Computed values

At the r2SCAN+D3(BJ) level, Cu2Y2Sn2As3P (space group Cm, #8) shows a V/N of 22.3 Å³/atom. According to r2SCAN, Rb2LiYCl6 (space group Fm-3m) has a V/N of 27.5 Å³/atom. At the r2SCAN level, NaLiCuPS4 (space group I-4) (+1.6% biaxial strain in the (001) plane) shows a V/N of 19.6 Å³/atom. At the PET-OMAD-S (machine-learned potential) level, TlRbTe (space group R3m, #160) shows a V/N of 41.5 Å³/atom. At the PET-OMat-S (machine-learned potential) level, Ga5AlP4Bi2 (space group Pmm2, #25) shows a V/N of 24.5 Å³/atom. According to PBEsol, ZnCuAgGeTe4 (space group I-4, #82) (+1.5% biaxial strain in the (001) plane) has a V/N of 28.4 Å³/atom. According to HSE06, GaMoO4F (space group P4/nmm) (at 8 GPa) has a V/N of 12.3 Å³/atom. According to PBEsol, quaternary Heusler CoFeMnSi has a V/N of 10.6 Å³/atom. Experiment gives ZrB2 (P6/mmm) a volume of 10.18 Å³/atom (diffraction). According to r2SCAN, AlB2-type zirconium diboride has a V/N of 10.3 Å³/atom. According to HSE06, CaSbN (space group P21/m, #11) has a V/N of 20.7 Å³/atom. According to r2SCAN, HgCu2BrCl2I (space group P1, #1) (-0.8% biaxial strain in the (001) plane) has a V/N of 27.3 Å³/atom. Measurements on Cu2ZnGeSe4 (I-42m) find a volume of 21.73 Å³/atom (diffraction). At the PBEsol level, stannite copper zinc germanium selenide (space group I-42m, #121) shows a V/N of 21.4 Å³/atom. According to r2SCAN, AlTiGe (space group P-62m, #189) has a V/N of 15.8 Å³/atom. At the MACE-MPA-0 (machine-learned potential) level, BaIn2 (space group Imma) shows a V/N of 33.0 Å³/atom. At the HSE06 level, Li2KF3 (space group Immm, #71) shows a V/N of 11.6 Å³/atom. Experiment gives NaBeSb (P63/mmc) a volume of 23.10 Å³/atom (diffraction). At the r2SCAN level, NaBeSb (space group P63/mmc) shows a V/N of 23.1 Å³/atom.